Task: estimate the rSCAN result for the Zr-Hf-Al compound ZrHf2Al4 (I4/mmm).
Answer: reflectance at 589 nm 49.78 %, refractive index at 589 nm 3.313, extinction coefficient at 589 nm 2.790, refractive index at 193 nm 1.588 and extinction coefficient at 193 nm 2.606

Q: What does OFR2 give for TiP-type HfAs?
A: The volume is 19.4 Å³ per atom.

Task: estimate the r2SCAN result for the Ti-Pd-Au-Ga compound Ti2PdAuGa4 (Amm2).
Answer: formation energy -0.42 eV per atom

Task: estimate the rVV10 result for C2H16Ga9N (P21).
Answer: volume 14.1 Å³ per atom

Q: What does r2SCAN+D3(BJ) give for 1T-ZrTe2 (P-3m1) (-0.8% uniaxial strain along [1-100])?
A: The volume is 30.6 Å³ per atom.

Task: estimate the PBEsol result for MnSnF6 (manganese tin fluoride) (P-1).
Answer: shear modulus (Hill average) 18.69 GPa, Young's modulus (Hill average) 37.66 GPa, largest spin moment on one atom 4.287 μB, Poisson's ratio (Hill average) 0.007, longitudinal speed of sound in a polycrystal 3.120 km/s and transverse speed of sound in a polycrystal 2.198 km/s

Task: estimate the rev-vdW-DF2 result for ordered ZrS0.2Se1.6Te0.2 (P3m1).
Answer: formation energy -1.35 eV per atom

Q: What does PBEsol give for Mg4Bi2O (magnesium bismuth oxide) (I4/mmm)?
A: The calculated band gap is 0.00 eV.

Task: estimate the HSE06 result for CsO2Cl (Cmcm) ((100) plane strained biaxially by -1.5%).
Answer: longest distance from Cs to its first shell of neighbours 3.350 Å and strain normal to the (100) plane 1.391 %

Task: estimate the r2SCAN+D3(BJ) result for SnPt2S4Se2 (P3m1) ((0001) plane strained biaxially by +0.75%).
Answer: volume 21.0 Å³ per atom

Q: What does HSE06 give for Ba2SrI6 (barium strontium iodide) (P-62m) (under uniaxial strain of +1.6% in the [11-20] direction, other dimensions fixed)?
A: The calculated band gap is 3.80 eV.

Task: estimate the TASK result for Ba4AsI5 (Immm).
Answer: calculated smallest direct gap 2.723 eV

Q: What does PET-OMAD-S (machine-learned potential) give for the Cu-Ni-Au-In compound CuNi2AuIn2 (Cmmm) (ε_[001] = -1.5%, uniaxial)?
A: The volume is 16.6 Å³ per atom.

Task: estimate the vdW-DF2 result for the Mo-Co-Cu compound Mo3Co2Cu3 (R32).
Answer: calculated band gap 0.00 eV

Task: estimate the r2SCAN result for the Cr-Ru compound CrRu (Pm-3m).
Answer: magnetic moment 1.08 μB per atom

Task: estimate the rev-vdW-DF2 result for VSn2PtS8 (P-3m1).
Answer: formation energy -0.57 eV per atom

Task: estimate the WC result for Ni3Ag (Pmm2).
Answer: magnetic moment 0.41 μB per atom

Task: estimate the r2SCAN result for RbKSc2As2O (I4mm).
Answer: lattice constant a 4.382 Å, lattice constant c 17.53 Å, density 3.753 g/cm³ and mean distance to the nearest neighbour 2.643 Å

Task: estimate the PBEsol result for Ba8Cu3Pd3Zn2 (P1).
Answer: formation energy -0.23 eV per atom

Task: estimate the r2SCAN+rVV10 result for C10H4F2O2Te (Pnma).
Answer: hole mass (harmonic mean over directions) 3.918 m_e

Task: estimate the PBEsol result for CsTaCl3 (cesium tantalum chloride) (P63/mmc).
Answer: formation energy -1.33 eV per atom

Task: estimate the r2SCAN result for ordered CaHf0.25Zr0.75S3 (Pm).
Answer: formation energy -2.04 eV per atom

Task: estimate the PET-OMat-S (machine-learned potential) result for CrV3P4 (chromium vanadium phosphide) (Pm).
Answer: bulk modulus 167 GPa

Task: estimate the r2SCAN result for Hf4CN2 (P-1).
Answer: volume 13.6 Å³ per atom

Q: What does PBEsol give for ordered KFeAl0.5Ga0.5H6 (C2) ((001) plane strained biaxially by +1.5%) (remark: doubtful)?
A: The hole mass (harmonic mean over directions) is 6.972 m_e.

Q: What does rMS-RPBEl give for In2Al5P6As (R3m) (remark: doubtful: it includes the strain energy of another functional's geometry)?
A: The formation energy is -0.49 eV per atom.

Q: What does HSE06 give for ordered Ba0.5Sr0.5Nb2O6 (P2/m) ((100) plane strained biaxially by +2.4%)?
A: The calculated band gap is 3.86 eV.
When unstrained Ba0.5Sr0.5Nb2O6 (tetragonal tungsten bronze, P4bm) is measured, the band gap is 3.26 eV (ceramic, spectroscopic ellipsometry).

Q: What does PBEsol give for the Ti-Co-Ir-Bi compound Ti4Co3IrBi4 (P-43m) (remark: doubtful: two programs disagree under PBEsol)?
A: The refractive index at 589 nm is 4.667.

Task: estimate the r2SCAN result for ordered Ti2Ru3BiSb0.5As0.5 (Cm).
Answer: volume 16.9 Å³ per atom

Q: What does GAM give for Co3Ge (cobalt germanide) (Fm-3m)?
A: The density of states within about 0.2 eV of the Fermi level is 1.191 states/eV per atom, the mean Fermi velocity is 2.212 10⁵ m/s, the spin polarisation near the Fermi level is -71.68 % and the largest spin moment on one atom is 1.837 μB.

Task: estimate the PBEsol result for Ba2CoAgN2 (barium cobalt silver nitride) (Pmmm).
Answer: density 6.626 g/cm³, mean distance to the nearest neighbour 2.188 Å, lattice constant a 3.545 Å, lattice constant b 4.165 Å, lattice constant c 7.969 Å and mean distance from the Ag site to its 2 nearest neighbours 2.082 Å

Q: What does PBEsol+SOC give for the Co-Pt compound Co2Pt7 (Fmmm)?
A: The magnetic moment is 0.65 μB per atom.